LDA run on Zn2SSe (R3m), neutral Zn vacancy (next to 3 S and 1 Se), 28-atom cell finished: largest spin moment on one atom = 0.000 μB
r2SCAN run on orthorhombic SRO, (001) slab, thickness t = 11.2 Å (remark: doubtful: differences from other cells or methods may come from unequal k-meshes, smearings or other settings) finished: largest spin moment on one atom = 1.053 μB
PBEsol run on MnBi2Se4 (P-1, no. 2) (remark: not the ground state) finished: largest spin moment on one atom = 4.137 μB [experimental value: MnBi2Se4 (C2/m): ordered moment 3.45 μB (single crystal, for Mn, 4.2 K, single-crystal neutron diffraction)]
PBEsol+U run on defect chalcopyrite manganese thiogallate finished: largest spin moment on one atom = 4.280 μB
r2SCAN+rVV10 run on VCrP2Se8 (C2, no. 5), nanosheet, number of layers: 2 finished: largest spin moment on one atom = 2.877 μB
LDA run on ReAg2Cl6 (R-3, no. 148), nanosheet, 1 layer thick finished: largest spin moment on one atom = 0.062 μB
PBEsol+U run on cobalt rhodite (I41/amd, no. 141) finished: largest spin moment on one atom = 2.584 μB [experimental value: CoRh2O4 (cubic spinel, Fd-3m): ordered moment 3.11 μB (for Co, 4 K, neutron powder diffraction)]
PBEsol run on chromium tantalate (Cmmm, no. 65), (010) slab, thickness t = 6.6 Å (remark: doubtful: differences from other cells or methods may come from unequal k-meshes, smearings or other settings) finished: largest spin moment on one atom = 2.266 μB